crystal & symmetry & case & functional & remark & result & experiment \\
\hline
trigonal Sn4C3Ge & P3m1 & - & rev-vdW-DF2 & - & formation energy 0.8 eV per atom & - \\
cubic perovskite LaAlO3 & - & -3% uniaxial strain along [001] & MS2 & - & theoretical band gap 3.3 eV & unstrained LaAlO3 (R-3c): band gap = 5.6 eV (single crystal, optical measurement) \\
orthorhombic ZrTiSi2 & Pmn21 & +1.6% biaxial strain in the (010) plane & PBE & - & volume 17 Å³ per atom & - \\
tetragonal Hf2Co3Pt3B2 & P4mm & on the lattice of Hf2Rh3Pt3B2 & PBE & doubtful & density of states within about 0.2 eV of the Fermi level 0.471 states/eV per atom; spin polarisation near the Fermi level -25.51 %; largest spin moment on one atom 0.388 μB & - \\
TiSe2 & - & sheet & PW91 & without LO-TO splitting & highest zone-center phonon frequency 284 cm⁻¹ & - \\
NaSb2NbO6 & P4mm & - & GW (G0W0 from PBE) & - & theoretical band gap 1.2 eV & - \\
WTiSi4 & C2/m & - & PET-MAD-S 1.6 (machine-learned potential) & - & volume 14 Å³ per atom & - \\
trigonal GaAl5P3As3 & P3m1 & - & PET-OMat-S (machine-learned potential) & without LO-TO splitting & highest zone-center phonon frequency 441 cm⁻¹ & - \\
trigonal TiCr3Al2C2 & P3m1 & -1.2% uniaxial strain along [11-20] & LDA & - & density of states within about 0.2 eV of the Fermi level 0.594 states/eV per atom & - \\
rhombohedral LiNO3 & R-3c & - & GW (G0W0 from PBE) & - & theoretical smallest direct gap 7.182 eV & - \\
cubic LiCl & F-43m & - & PBE0@PBE & - & theoretical smallest direct gap 7.982 eV & LiCl (Fm-3m): band gap = 9.4 eV \\
dolomite (CaMgC2O6) & - & - & B3LYP & - & theoretical smallest direct gap 7.853 eV & - \\
tetragonal Mn6GaSnC2 & P4/mmm & - & LDA & - & density of states within about 0.2 eV of the Fermi level 0.788 states/eV per atom; spin polarisation near the Fermi level -37.82 %; largest spin moment on one atom 1.135 μB & - \\
VSe2 & - & freestanding sheet, +1.6% biaxial strain in its plane & PBE & not the ground state & work function 5.1 eV & - \\
monoclinic GeSiO4 & C2 & +4.5% biaxial strain in the (001) plane & PBE & - & volume 17 Å³ per atom & - \\
TaSbO5 & Pm & - & LDA & doubtful & volume 14 Å³ per atom & - \\
tetragonal Ca2In3As3 & P4mm & - & PET-OMat-S (machine-learned potential) & - & volume 25 Å³ per atom & - \\
AlN & - & freestanding sheet & PBEsol & without LO-TO splitting & highest zone-center phonon frequency 869 cm⁻¹ & - \\
triclinic Sn3Ge3Si6N16 & P1 & -1.5% biaxial strain in the (010) plane & PET-OMat-S+D3(BJ) (machine-learned potential) & - & energy relative to the unstrained cell 5.906 meV/atom; mean in-plane stress, positive in tension -5.188 GPa & - \\
Fe3In2 & R-3m & +1% biaxial strain in the (0001) plane, other dimensions held & vdW-DF-C09 & - & net magnetic moment 1.2 μB per atom & - \\
WS3 & P6/mmm & - & r²SCAN & - & volume 28 Å³ per atom & - \\
trigonal SnSSe & P-3m1 & - & rev-vdW-DF2 & - & volume 25 Å³ per atom & - \\
monoclinic ScTaCl8 & P2 & - & HSE03 & - & theoretical smallest direct gap 2.961 eV & - \\
monoclinic ZrO2 & P21/c & +2% uniaxial strain along [010] & PBE & - & theoretical smallest direct gap 3.768 eV & unstrained ZrO2 (monoclinic, P21/c): smallest direct gap = 5.3 eV (electron energy loss spectroscopy) \\